Simulation summary

* MoWS2Te2 [No. 187], neutral tellurium on the tungsten site (Te_W), 24-atom simulation cell, with respect to the elemental phases: MACE-MPA-0 (machine-learned potential) (remark: doubtful: it includes the strain energy of another functional's geometry) defect formation energy 3.60 eV
* tetragonal bismuthyl bromide: rVV10 volume 21.7 Å³ per atom [expt.: volume 20.64 Å³/atom (diffraction)]